Simulation summary

With r2SCAN+rVV10, we obtain for Cs4MgCdGe2 (C2/m) (on the lattice of Cs4MgCdPb2) a calculated band gap E_g of 0.22 eV.
With GGA-PBEsol, we obtain for Rb2PtF5 (P4/mmm) a calculated band gap E_g of 0.00 eV.
With GGA-PBEsol, we obtain for MgPdAu6 (I4/mmm) a formation energy from the elements of -0.26 eV/atom.
With GGA-PBEsol, we obtain for ZnBeSeTe (Pmm2) ((010) in-plane biaxial strain of -3%) a strain energy per atom of 16.11 meV atom⁻¹ and a mean in-plane stress (negative in compression) of -3.953 GPa.
Calculations on GaZr₅HfSb₂ (Amm2) ((001) in-plane biaxial strain of -3%) with vdW-DF3-opt1 yield a N(E) within ~0.2 eV of E_F of 0.350 states/eV per atom.
Calculations on GaIn₅NAs₅ (Cm) with r2SCAN meta-GGA yield a shortest center-to-vertex distance in the In coordination polyhedron of 2.235 Å and a distance from indium to the furthest atom in its first coordination sphere of 2.717 Å.
Calculations on Mn₄V₃Si (R3̄m) (+1% uniaxial strain parallel to [11̄00]) with PET-OMat-S (machine-learned potential) yield a strain energy per atom of 1.014 meV atom⁻¹ and a σ_uniaxial (tensile > 0) of 2.810 GPa.
With TPSS, we obtain for RaN₂ (C2/c) a N(E) within ~0.2 eV of E_F of 0.578 states/eV per atom.
Calculations on Ag₂F₃ (R3̄c) (initial symmetry R3̄) with AM05 (remark: doubtful: it includes the strain energy of another functional's geometry) yield a formation energy from the elements of -0.96 eV/atom.
Calculations on W₆TaTi₂ (C2/m) with MS2 yield a N(E) within ~0.2 eV of E_F of 0.829 states/eV per atom.
Experimentally, CuTi3 (P4/mmm) has a volume of 15.53 Å³/atom (diffraction). Calculations on CuTi₃ (Pm3̄m) with MACE-MPA-0 (machine-learned potential) yield a mean atomic volume of 15.6 Å³/atom.
With r2SCAN-L, we obtain for Al₂Pd₅U (I4/mmm) ((110) in-plane biaxial strain of +2.25%) a N(E) within ~0.2 eV of E_F of 0.743 states/eV per atom, a spin polarization near E_F of 69.08 % and a max. atomic spin moment m_s of 2.385 Bohr magnetons.